DFT results

With HSE06, we obtain for Hg2Zn5S7 in I-4m2 (-3% biaxial strain in the (001) plane) a lattice constant a of 3.799 Å, a lattice constant c of 40.76 Å, a density of 5.378 g/cm³, a mean distance to the nearest neighbour of 2.380 Å, a shortest distance from S to its first shell of neighbours of 2.335 Å and a longest distance from S to its first shell of neighbours of 2.532 Å.
With GAM, we obtain for ordered Hg0.6Zn0.4Te in R3m, #160 a volume of 36.2 Å³ per atom.
Calculations on TaW3S7Te in P3m1, #156 (-1.5% strain applied along the [11-20] axis) with r²SCAN+D3(BJ) yield a volume of 18.9 Å³ per atom.
Calculations on BaSn2Te3 in P-3m1, #164 ([0001] axis strained by +2.4%, remaining dimensions unchanged) with r2SCAN yield an energy relative to the unstrained cell of 3.740 meV/atom and a uniaxial stress, positive in tension of 1.451 GPa.
Measurements on Ti2Cu3 (I4/mmm) find a = 3.14, c = 13.962 Å (diffraction). With PBEsol, we obtain for Ti2Cu3 in I4/mmm, #139 a lattice constant a of 3.091 Å, a lattice constant c of 14.00 Å, a density of 7.114 g/cm³, a mean distance to the nearest neighbour of 2.573 Å, a shortest distance from Cu to its first shell of neighbours of 2.515 Å and a longest distance from Cu to its first shell of neighbours of 3.091 Å.
Calculations on Ca2FeRh3 in R-3m, #166 with PBEsol (remark: not the ground state) yield a volume of 17.0 Å³ per atom.
Calculations on Ti3Ta2N4 in C2/m, #12 (at 4 GPa) with r²SCAN+SOC yield a density of states within about 0.2 eV of the Fermi level of 0.387 states/eV per atom.
With PBEsol, we obtain for Mn5B2 in C2/c, #15 a lattice constant a of 11.22 Å, a lattice constant b of 4.372 Å, a lattice constant c of 5.225 Å, a density of 7.737 g/cm³, a mean distance to the nearest neighbour of 2.038 Å and a β of the conventional cell of 97.17 °.
With BLYP, we obtain for Na3Ba3Sb2Bi in P-62m (+3.6% shear strain between [11-20] and [0001]) a mean electron mass of 0.11 electron masses.
Calculations on B6P5As in Cm, #8 (shear strain of +3.38% between the [001] and [010] directions) with PET-MAD-S 1.6 (machine-learned potential) yield an energy relative to the unstrained cell of 6.565 meV/atom and a shear stress of 5.236 GPa.
With WC, we obtain for Fe3In in Fm-3m, #225 a net moment of 1.68 μB per atom.
With PBEsol, we obtain for HfNiGa in P-62m, #189 (+1% strain applied along the [0001] axis) a density of states within about 0.2 eV of the Fermi level of 0.358 states/eV per atom.
With PET-OMAD-S (machine-learned potential), we obtain for NiAs-type beryllium telluride (at 10 GPa) a volume of 16.7 Å³ per atom.
With MACE-MPA-0 (machine-learned potential), we obtain for Sc5RhPd4 in P4/mmm, #123 ((100)-plane biaxial strain: -2%) an energy relative to the unstrained cell of 5.649 meV/atom and a mean in-plane stress, positive in tension of -2.487 GPa.
With GFN1-xTB (tight binding), we obtain for ordered AlAs0.8Sb0.2 in I-4, #82 an elastic constant C44 of 36.08 GPa, a Poisson's ratio (Hill average) of 0.331, a Vickers hardness (empirical estimate) of 3.925 GPa, a longitudinal speed of sound in a polycrystal of 4.986 km/s, a transverse speed of sound in a polycrystal of 2.507 km/s and an elastic Debye temperature of 297.2 K.
Calculations on CaFeSb2O6 in R3 (on the lattice of CaFeBi2O6) with HSE06 yield a reflectance at 589 nm of 16.79 %, a refractive index at 589 nm of 2.388, an extinction coefficient at 589 nm of 0.000, a refractive index at 193 nm of 2.352 and an extinction coefficient at 193 nm of 0.993.
With r2SCAN, we obtain for PbIn2O4 in Fd-3m, #227 (at the lattice parameters of CaIn2O4) a bulk modulus of 173 GPa.
Calculations on Pt10NiPd in P2/m, #10 with EAM (force field) yield a lowest optical phonon at the zone centre (negative if imaginary) of -40.57 cm⁻¹.
Calculations on Hf4Mn in I4/m, #87 with OFR2 yield a density of states within about 0.2 eV of the Fermi level of 0.901 states/eV per atom.
With PET-OMat-S (machine-learned potential), we obtain for HfCrIr2 in P2/m, #10 an energy of formation of -0.48 eV per atom.
With LDA, we obtain for HfAlGe in Cmcm (+0.75% biaxial strain in the (001) plane) a volume of 17.2 Å³ per atom.
With r2SCAN, we obtain for TaTiPtAl3 in P63mc, #186 a lattice constant a of 5.154 Å, a lattice constant c of 8.042 Å, a density of 9.061 g/cm³ and a mean distance to the nearest neighbour of 2.634 Å.
Calculations on BaRuN3 in Cmcm, #63 with r2SCAN (remark: doubtful) yield an energy of formation of -0.40 eV per atom.
With HSE06, we obtain for UIr3B2 in P6/mmm, #191 (+1.5% strain applied along the [0001] axis) (remark: doubtful) a lowest optical phonon at the zone centre (negative if imaginary) of 52.38 cm⁻¹.
Calculations on Mg2SnO3 in P2/m, #10 with B1WC (remark: doubtful) yield an onset of strong absorption (10 per μm) of 1.173 eV, a reflectance at 589 nm of 14.23 %, a refractive index at 589 nm of 2.177, an extinction coefficient at 589 nm of 0.245, a refractive index at 193 nm of 1.973 and an extinction coefficient at 193 nm of 1.002.
Calculations on ordered Hf0.5Ti0.5Ag5 in I4/mmm, #139 with HSE06 yield a volume of 18.0 Å³ per atom.
Calculations on SrRu2GeAs in Cm, #8 with PET-OMAD-S (machine-learned potential) yield a volume of 18.8 Å³ per atom.
Calculations on HgIn2O4 in Fd-3m, #227 with MACE-MPA-0 (machine-learned potential) yield a longitudinal speed of sound in a polycrystal of 4.370 km/s, a transverse speed of sound in a polycrystal of 1.984 km/s and an elastic Debye temperature of 270.5 K.
With PBE+U, we obtain for CdCr2Si2O8 in P-3c1 an energy of formation of -2.41 eV per atom.
Calculations on YAgCuPb in F-43m, #216 with r2SCAN (remark: without LO-TO splitting) yield a top optical phonon of 151 cm⁻¹.
With PBEsol, we obtain for a 2D sheet of Ge2Bi2Se5 an ionization potential of 5.45 eV.
Calculations on Cs2NaSbO4 in I-4 (at 0.5 GPa) with revM11 yield a theoretical band gap of 9.78 eV.